Calculated properties

Within r2SCAN+rVV10, tetragonal TiH2 (at a pressure of 6 GPa) is found to have a volume per atom of 6.8 Å^3/atom. Experiment gives TiH2 (I4/mmm) at ambient pressure a volume of 7.25 Å³/atom (diffraction). Pd3NiSc4Sb4 (P-43m) was studied in LDA, where its volume per atom equals 19.5 Å^3/atom. Within rigid-ion Morse (force field), delafossite ScCuO2 (R-3m) (at 5 GPa) is found to have a volume per atom of 12.3 Å^3/atom. As measured, ScCuO2 (R-3m) at ambient pressure has a volume of 12.75 Å³/atom (diffraction). L12 Cu3Pt (at a pressure of 4.5 GPa) was studied in PET-OMAD-S (machine-learned potential), where its volume per atom equals 12.0 Å^3/atom.